Computed values

HSE06 run on haydeeite (MgH₆Cu₃O₆Cl₂) finished: lattice parameter a = 6.274 Å, c-axis length = 5.806 Å [experiment: a = 6.273, c = 5.747 Å (293 K, diffraction)]
HSE06 run on Y₃Ag₃Si₂Ge (space group P-62m), (10-10) face, 18.1 Å film finished: calculated electronic band gap = 0.00 eV
r2SCAN run on Sn₃PtS₇Se (space group Cm), Sb-on-S substitution (site 4 of 5), 1 in 14 finished: calculated largest spacing between adjacent energy levels near the Fermi level = 0.346 eV, calculated HOMO-LUMO energy gap ΔEHL = 0.000 eV
mBEEF run on AuAsTe (space group Cm), (0 1 0) face, 6.0 Å film finished: electron affinity (EA) = 5.07 eV
r2SCAN run on Ti₂Ru (space group Cmcm), (0 1 0) face, 19.8 Å film finished: ⟨dNN⟩ = 2.580 Å, film thickness (nucleus to nucleus) = 17.83 Å, minimum nearest-neighbour distance = 2.438 Å
PBEsol run on La8Sb4AsS3 (space group C2/m) finished: formation energy = -1.62 eV atom⁻¹
r²SCAN+rVV10 run on WTiMo₂Te₈ (space group P-6m2) finished: density of states within about 0.4 eV of the Fermi energy = 0.239 states/eV per atom
GAM run on Nb₃As₂P (space group Imm2) finished: density of states within about 0.4 eV of the Fermi energy = 0.261 states/eV per atom
PBEsol run on Ca₆Au₅Cu (space group Cmmm), neutral vacant Au site (site 3 of 3), 36-atom cell, from the pure elements finished: defect formation enthalpy ΔHf = 1.29 eV
r2SCAN run on In4Ga3AlSb8 (space group Cm) finished: lattice parameter a = 29.50 Å, b lattice parameter = 4.494 Å, c-axis length = 7.773 Å
HSE06 run on Ca₃Ni₂Ga₄ (space group C2/m), (0 1 0) face, 4.3 Å film finished: density of states within about 0.2 eV of the Fermi energy = 0.422 states/eV per atom
vdW-DF3-opt2 run on Zr₂MoGe₂ (space group P4/mbm), (1 0 0) face, 10.2 Å film finished: density of states within about 0.2 eV of the Fermi energy = 0.871 states/eV per atom
SCAN run on Hf₃B₂ (space group P4/mbm) finished: density of states within about 0.4 eV of the Fermi energy = 0.779 states/eV per atom
r2SCAN run on La3YZn3Ga (space group R3m) finished: formation energy = -0.41 eV atom⁻¹
r2SCAN run on W₃Mo₃RhPt (space group P-4m2), neutral Rh-on-Pt antisite, 32-atom cell finished: average nearest-neighbor outward relaxation at the defect site = -0.011 Å, largest host-atom relaxation distance = 0.013 Å
HSE06 run on Cd₂ZnTe₃ (space group Pm), neutral vacant Zn site (site 1 of 2), 24-atom cell (remark: doubtful: the run may have ended in a false, metastable or unconverged electronic or spin state) finished: calculated largest spacing between adjacent energy levels near the Fermi level = 1.638 eV, calculated HOMO-LUMO energy gap ΔEHL = 0.000 eV
vdW-DF3-opt1 run on YAlO₃, thin film exposing the (010) face, about 11 Å thick (on the ordered crystal's own axes), with S for the outermost O finished: electron affinity (EA) = 4.56 eV
HSE06 run on Sc4PdNi3 (space group R-3m), (10-10) surface, 3.9 Å film finished: density of states within about 0.2 eV of the Fermi energy = 0.532 states/eV per atom
HSE06+D3 run on WMoS₂Te₂ (space group P2/m), two-dimensional (2D) nanosheet, 2 layers finished: cleavage energy Ecl = 0.36 J/m2
SOGGA11 run on Pb₈Bi₄I₃Br (space group R-3m) finished: density of states within about 0.4 eV of the Fermi energy = 0.075 states/eV per atom
r2SCAN run on ordered CoGa₀.₂Al₀.₈ (space group P4/mmm) finished: calculated electronic band gap = 0.00 eV
r2SCAN run on VCu₃O₆ (space group Cmc2₁), (1 1 0) face, 13.2 Å film finished: ionization potential = 6.59 eV
PET-OMAD-S (machine-learned potential) run on Ta₄Cu₃ (space group P6/mmm) finished: polycrystalline shear modulus in the Voigt-Reuss-Hill approximation = 80.87 GPa, E_Hill = 211.6 GPa, elastic stiffness coefficient c11 = 297.1 GPa, elastic stiffness coefficient c12 = 148.4 GPa, elastic stiffness coefficient c13 = 101.0 GPa, elastic stiffness coefficient c33 = 363.3 GPa
HISS run on La₂Cu₂O₅ (space group Pbam), Be-on-Cu substitution, 1 in 8 finished: density of states within about 0.4 eV of the Fermi energy = 0.171 states/eV per atom